1. TaMo5 (P4/mmm): EAM (force field) cell volume per atom 16 A^3/atom
2. VWP2 (P-3m1): hybrid DFT (HSE06) calculated band-gap energy 0.0 eV
3. KCdCl2Br (P4/mmm): DFT (r2SCAN) orientationally averaged electronic relative permittivity εr,∞ 3.131, mean long-wavelength refractive index 1.769, extraordinary minus ordinary refractive index 0.054
4. V3B4 (Immm), +2% strain along [100], no Poisson relaxation: AM05 mean density of states in a window of roughly ±0.2 eV centred on EF 0.418 states/eV per atom
5. Ag2GeS3 (Imm2): optB86b-vdW calculated band-gap energy 0.0 eV [observed: Ag2GeS3 (Cmc21): optical gap = 2.04 eV (extrapolated as for an indirect gap, at an unstated temperature, by diffuse reflectance, on a polycrystalline sample)]
6. CsCl-type RhMn, same cell size and shape as RhGa: AM05 magnetic moment 2.0 Bohr magnetons per atom
7. SrMgSe2 (R3m): TASK mh* (harmonic average over directions) 0.512 m_e
8. MgCdZnTe3 (P1): MACE-MPA-0+D3(BJ) (machine-learned potential) bulk modulus 44 GPa
9. In3Al2P4Sb (Imm2), on the lattice of In3Al2P4As: DSH+SOC calculated band-gap energy 1.3 eV
10. Sn3Se4Te2 (P3m1): r2SCAN+D3(BJ) ρ 6.043 g cm⁻³, mean nearest-neighbour (NN) spacing 2.778 Å, unit-cell edge length a 3.918 Å, c 19.16 Å, average distance from the Sn site to its 6 nearest neighbors 2.795 Å
11. Sn3Si4C3 (R3m), +3% isotropic strain within the (0001) plane: AM05 (remark: doubtful) mean density of states in a window of roughly ±0.2 eV centred on EF 0.135 states/eV per atom
12. Ca2SSe (R-3m), -0.75% biaxial strain in the (0001) plane: DFT (r2SCAN) cell volume per atom 24 A^3/atom
13. AuNiSn4 (P4/mmm): DFT (r2SCAN) unit-cell edge length a 4.517 Å, c 6.667 Å, ρ 8.918 g cm⁻³, mean nearest-neighbour (NN) spacing 2.762 Å, Au–neighbour distance averaged over the 8 closest atoms 2.878 Å
14. ZrZn5 (P2/m): r2SCAN+SOC cell volume per atom 16 A^3/atom
15. Hg4Mg3Se2Te5 (R3m): hybrid DFT (HSE06) effective mass of electrons 0.06 m_e
16. RbKLi2Se2 (P4mm): DFT (PBEsol) bulk modulus 25 GPa
17. Cd2SeTe (I-42d), at p = 2 GPa: RS-DDH calculated band-gap energy 1.5 eV
18. Zn3CdSSe2Te (P1): DFT (PBEsol) bulk modulus 60 GPa
19. MgZnO2 (Cmmm), -1.5% biaxial strain in the (001) plane: DFT (PBEsol) cell volume per atom 12 A^3/atom
20. In3Ga2Al2N7 (I-4m2): DFT (r2SCAN) effective mass of electrons 0.15 m_e
21. SrAl2Te4 (Cccm): PET-OMat-S (machine-learned potential) bulk modulus 22 GPa
22. SrAlGaSe4 (Ama2), same cell size and shape as BaAlGaSe4: DFT (PBEsol) minimum optical phonon frequency ω_min at the Γ point (imaginary modes negative) 37.14 cm⁻¹, orientationally averaged electronic relative permittivity εr,∞ 5.835, mean long-wavelength refractive index 2.416
23. indium orthotantalate (InTaO4) (C2/m), same cell size and shape as InVO4: hybrid DFT (HSE06) calculated band-gap energy 5.4 eV
24. Co3Al2Si (P4/mmm): SevenNet-0 (machine-learned potential) minimum optical phonon frequency ω_min at the Γ point (imaginary modes negative) 131.7 cm⁻¹